DFT results

## YTi4Cu3O12 (Im-3), +1.6% uniaxial strain along [111]
PBE results
computed band gap: 0.00 eV

## PBr3 (P63), -0.5% biaxial strain in the (0001) plane
LDA results
computed band gap: 2.83 eV

## rhombohedral CdZnGe<sub>2</sub>O<sub>6</sub> (#146)
PBEsol results
computed band gap: 1.95 eV

## monoclinic La<sub>2</sub>Sc<sub>2</sub>N<sub>3</sub>F<sub>3</sub> (#6)
PBEsol results
computed band gap: 1.43 eV

## cubic titanium carbide (TiC) (#225), using the TiN cell parameters
PBEsol results
computed band gap: 0.00 eV

## orthorhombic Ba<sub>2</sub>CdAs<sub>2</sub> (#36)
HSE06@PBE results
computed band gap: 1.04 eV

## bismuthinite (Bi2S3) (Pnma), +1.2% biaxial strain in the (001) plane
PBE+D3 results
computed band gap: 1.35 eV
experimental value: unstrained Bi2S3 (orthorhombic, Pnma): band gap = 1.3 eV

## cubic InGa<sub>3</sub>Sb<sub>4</sub> (#215), -2.25% biaxial strain in (111), no Poisson relaxation
optB88-vdW results
computed band gap: 0.00 eV
experimental value: unstrained Ga0.75In0.25Sb (alloy, F-43m): band gap = 0.5 eV (polycrystal, 300 K, electrical and optical)

## ScIn2GaN4 (Cmmm)
GLLB-SC results
computed band gap: 1.11 eV

## 2H-zinc sulphide
GW (G0W0@PBEsol) results
computed band gap: 3.18 eV
experimental value: band gap = 3.91 eV (2H, 2 K, gap at Gamma)

## orthorhombic carbon dioxide (CO<sub>2</sub>) (#46), +2% biaxial strain in (010), no Poisson relaxation
PBEsol results
computed band gap: 6.60 eV

## monoclinic In<sub>4</sub>P<sub>3</sub>As (#8), +1% biaxial strain in (010), no Poisson relaxation
HSE06@PBE results
computed band gap: 0.85 eV

## rhombohedral SiGe (#160)
PBE results
computed band gap: 0.37 eV
experimental value: Si0.5Ge0.5 (alloy, amorphous): optical gap = 1.43 eV (film, hydrogenated a-Si,Ge:H, about 50 at.% Ge, magnetron sputtered, Tauc plot)

## Bi<sub>2</sub>Se<sub>2</sub>Te, freestanding sheet, in-plane strain: -2%, biaxial
HSE06@PBE results
computed band gap: 1.76 eV

## hexagonal NbWCo<sub>6</sub> (#187), +2.4% biaxial strain in (0001), no Poisson relaxation
LDA (VWN) results
computed band gap: 0.00 eV

## tetragonal In<sub>5</sub>NAs<sub>4</sub> (#119)
r2SCAN results
computed band gap: 0.00 eV

## H2HgSnO4 (Pmc2_1), under biaxial strain of +1% in the (001) plane
r2SCAN results
computed band gap: 0.64 eV

## monoclinic In<sub>2</sub>ScBN<sub>4</sub> (#8), using the Ga<sub>2</sub>ScBN<sub>4</sub> cell parameters
HSEsol results
computed band gap: 2.04 eV

## trigonal In<sub>3</sub>BN<sub>4</sub> (#156)
PBE0@PBE results
computed band gap: 1.67 eV

## trigonal ZrSiC<sub>2</sub> (#156)
HSEsol results
computed band gap: 1.06 eV

## rhombohedral CrMoC<sub>2</sub> (#166), -1% isotropic strain within the (0001) plane
PBE results
computed band gap: 0.00 eV

## rhombohedral Na<sub>3</sub>H<sub>6</sub>TaO<sub>7</sub> (#146), +2.4% biaxial strain in (0001), no Poisson relaxation
PBEsol results
computed band gap: 4.00 eV

## vacancy-ordered double perovskite cesium chloroplatinate (#225), +1.5% isotropic strain within the (001) plane
HSE06@PBE results
computed band gap: 3.41 eV
experimental value: unstrained Cs2PtCl6 (Fm-3m): optical gap = 2.16 eV (powder)

## orthorhombic CuZr (#63), -1.5% isotropic strain within the (100) plane
rev-vdW-DF2 results
computed band gap: 0.00 eV